{"formula": "LuMgAlC2", "sg": "#115", "xc": "PBE", "volume per atom [Å³ per atom]": 15.1}
{"formula": "Zn3Sn", "sg": "#139", "xc": "r2SCAN", "volume per atom [Å³ per atom]": 17.7}
{"formula": "HfTi2N3", "sg": "I4/mmm", "xc": "LAK", "volume per atom [Å³ per atom]": 10.6}
{"formula": "Ba2ZrRuO6", "sg": "#123", "xc": "SevenNet-0 (machine-learned potential)", "remark": "not the ground state", "volume per atom [Å³ per atom]": 14.5}
{"formula": "ZrNbN2", "sg": "P-6m2", "case": "+3% uniaxial strain along [11-20]", "xc": "PET-OMat-S (machine-learned potential)", "volume per atom [Å³ per atom]": 11.6}
{"formula": "Tl4AsF", "sg": "#166", "case": "+2% uniaxial strain parallel to [11-20]", "xc": "SevenNet-0 (machine-learned potential)", "volume per atom [Å³ per atom]": 28.6}
{"formula": "ScAl3O6", "sg": "#164", "case": "(0001)-plane biaxial strain: -2%", "xc": "PBEsol", "volume per atom [Å³ per atom]": 9.5}
{"formula": "dhcp palladium", "xc": "PET-OMAD-S (machine-learned potential)", "volume per atom [Å³ per atom]": 14.6, "lab value": "Pd (Fm-3m): volume 14.75 Å³/atom (diffraction)"}
{"formula": "HfTaN", "sg": "#6", "case": "Pm ordering, 50% unlike pairs", "xc": "MACE-MPA-0 (machine-learned potential)", "volume per atom [Å³ per atom]": 14.4}
{"formula": "Co (cobalt)", "sg": "#229", "xc": "BLYP", "volume per atom [Å³ per atom]": 11.6, "lab value": "Co (Fm-3m): volume 11.13 Å³/atom (291 K, diffraction)"}
{"formula": "TaWMo2", "sg": "#10", "xc": "revPBE", "volume per atom [Å³ per atom]": 16.6}
{"formula": "Y2ScAlN4", "sg": "P2/m", "xc": "r2SCAN", "volume per atom [Å³ per atom]": 12.3}
{"formula": "AuGaNBr", "sg": "#160", "xc": "PET-OMAD-S (machine-learned potential)", "volume per atom [Å³ per atom]": 17.2}
{"formula": "NiAuMg2", "sg": "#123", "case": "(110)-plane biaxial strain: +1%", "xc": "PBE", "volume per atom [Å³ per atom]": 16.3}
{"formula": "tetragonal strontium carbide", "xc": "PET-MAD-S 1.6 (machine-learned potential)", "volume per atom [Å³ per atom]": 19.1, "lab value": "volume 19.09 Å³/atom (diffraction)"}
{"formula": "ZrSiC2", "sg": "#156", "case": "(0001)-plane biaxial strain: +2%", "xc": "PBEsol", "volume per atom [Å³ per atom]": 13.5}